Simulation summary

| Formula | Space group | Theory | Remark | net magnetization [μB per atom] | observed |
|---|---|---|---|---|---|
| CaAl2Si2-type BaMg2As2 | P-3m1 | r2SCAN+rVV10 | - | 0.00 | - |
| orthorhombic Cu$_{4}$S$_{3}$Br | Pmn2$_{1}$, orthorhombic | DFT-r2SCAN | - | 0.00 | - |
| quaternary Heusler MnCoRhSn | - | DFT-r2SCAN | - | 1.29 | saturation moment per atom 1.208 μB (5 K, SQUID magnetometry) |
| orthorhombic ScCoGe$_{3}$ | Cmmm, orthorhombic | DFT-r2SCAN | - | 0.00 | - |
| Nb5Ni4P4 | I4/m | DFT-r2SCAN | - | 0.00 | - |
| tetragonal V$_{2}$Ga$_{5}$ | P4/mbm, tetragonal | revTPSS | - | 0.00 | - |
| monoclinic Al$_{2}$Te$_{3}$ | Cc, monoclinic | DFT-r2SCAN | - | 0.00 | - |
| tetragonal Ba$_{3}$Sc$_{2}$O$_{5}$Te | P4/mmm, tetragonal | DFT-r2SCAN | - | 0.00 | - |
| Pd2InO4 | I41/a | r2SCAN+rVV10 | - | 0.00 | - |
| Ti4Os3Be | Im-3m | DFT-r2SCAN | - | 0.00 | - |
| RbSrCl3 | #148 | r2SCAN+rVV10 | - | 0.00 | - |
| TaMnIr2 | P4/mmm | DFT-r2SCAN | - | 0.00 | - |
| orthorhombic BaIn$_{2}$Te$_{2}$S$_{2}$ | Cccm, orthorhombic | r2SCAN+rVV10 | - | 0.00 | - |
| orthorhombic Tb$_{2}$Al$_{3}$Ge$_{4}$ | Cmce, orthorhombic | DFT-r2SCAN | 4f moments left out | 0.00 | - |
| tetragonal AlAsO$_{4}$ | I-4, tetragonal | r2SCAN+rVV10 | - | 0.00 | - |
| tetragonal LiCuPO$_{4}$ | I-4, tetragonal | r2SCAN+U | - | 0.14 | - |
| tetragonal In$_{2}$GeTe | I-42d, tetragonal | DFT-HSE06 | - | 0.00 | - |
| triclinic Ti$_{2}$Ta$_{3}$W | P-1, triclinic | DFT-r2SCAN | - | 0.00 | - |
| PrOs | Pnma | DFT-r2SCAN | 4f moments left out | 0.00 | - |
| UMoO5 | #54 | r2SCAN+U | - | 0.00 | - |
| K2SrF4 | Pbam | DFT-r2SCAN | - | 0.00 | - |
| tetragonal TaVO$_{4}$ | I4$_{1}$md, tetragonal | DFT-r2SCAN | - | 0.33 | - |
| tetragonal Cu$_{5}$MgO$_{8}$ | I-4m2, tetragonal | r2SCAN+U | - | 0.00 | - |
| Tl2HgGeTe4 | I-42m | r2SCAN+rVV10 | - | 0.00 | - |